Nd2MoO4(SeO3)2 (P-1): calculated and measured properties

Volume. Calculations give 14.62 Å³/atom with r2SCAN. In the lab it is 14.46 Å³/atom (293 K, diffraction).